DFT results

1. Mg2Al2Te4Se (P-3m1), -1% uniaxial strain along [1-100]: HSE06+D3 calculated energy band gap 1.45 eV
2. ScAgCuIn (F-43m): HISS calculated energy band gap 0.00 eV
3. Pt4Si3Ge (Pm): MS-B86bl calculated energy band gap 0.00 eV
4. NbS (Pnma), on the lattice of VS: HSE06 calculated energy band gap 0.00 eV
5. LiSb3O4Cl2 (Amm2): vdW-DF3-opt2 calculated energy band gap 1.98 eV
6. Mg2V2O7 (C2/m): r2SCAN calculated energy band gap 2.79 eV
7. L1₂-ordered Pt3Ag, +1.6% uniaxial deformation along [001]: rVV10 calculated energy band gap 0.00 eV
8. TiOsP (P-62m): HSE06 calculated energy band gap 0.00 eV [measured: band gap = 0 eV (C22 (Fe2P type), a metal, no gap)]
9. SrLa2O2F4 (I4/mmm): evGW0@PBEsol calculated energy band gap 5.55 eV
10. LaAg4Zn2 (I4/mmm), on the lattice of LaAg4Al2: HSE06 calculated energy band gap 0.00 eV
11. Hf2S (P6_3/mmc), +1.2% (10-10) biaxial strain: HSE12s+SOC calculated energy band gap 0.00 eV
12. V4Au (I4/m): HSE06 calculated energy band gap 0.00 eV
13. NiNbVO6 (P1): DD-RSH-CAM calculated energy band gap 3.98 eV
14. D019 WCo3 (P63/mmc), -3% biaxial strain in the (0001) plane, other dimensions held: LDA calculated energy band gap 0.00 eV
15. Nb3Fe (Fm-3m): HISS calculated energy band gap 0.00 eV
16. α-NaFeO2-type SrHfN2 (R-3m), +1% biaxial strain in the (0001) plane: HSEsol calculated energy band gap 1.15 eV
17. chalcopyrite ZnGeN2: HSE06 calculated energy band gap 3.01 eV [measured: ZnGeN2 (Pna21): band gap = 3.2 eV]
18. AlSCl (P-1): HISS calculated energy band gap 5.70 eV
19. YCdIn2 (C2/m): HSE06 calculated energy band gap 0.00 eV
20. Sb2SnSe5 (P1), -0.8% biaxial strain in the (001) plane: evGW@r²SCAN calculated energy band gap 2.57 eV
21. Ba2N2Te (C2/m): HSE06 calculated energy band gap 0.00 eV
22. CaYCuAl (F-43m): WC calculated energy band gap 0.00 eV
23. B5N2P2As (I-4m2): HSE06 calculated energy band gap 1.10 eV
24. C (Fd-3m): r2SCAN calculated energy band gap 4.36 eV [measured: band gap = 5.45 eV (diamond, undoped)]
25. L12 ZrPt3: WC calculated energy band gap 0.00 eV
26. Fr2CsH3 (I4/mmm): LDA calculated energy band gap 1.67 eV
27. BaCd2AuZn (I4mm), on the lattice of BaMg2AuZn: HSE06 calculated energy band gap 0.00 eV
28. hexagonal MoTe2, +2.25% uniaxial deformation along [1-100], cell otherwise fixed: optB86b-vdW calculated energy band gap 0.67 eV [measured: unstrained MoTe2 (2H, P63/mmc): band gap = 1.0 eV (bulk, indirect)]
29. Ta2S5 (C2/m): HSE06 calculated energy band gap 0.42 eV
30. P2Se (C2/m): LDA calculated energy band gap 0.15 eV
31. epsilon-InSe, +2.4% (0001) biaxial strain: rev-vdW-DF2 calculated energy band gap 0.00 eV [measured: unstrained InSe (P-6m2): band gap = 1.31 eV (4 K, near-band-edge photoluminescence peak)]
32. AgInGeTe4 (I-4): GW (G0W0 from PBEsol) calculated energy band gap 1.17 eV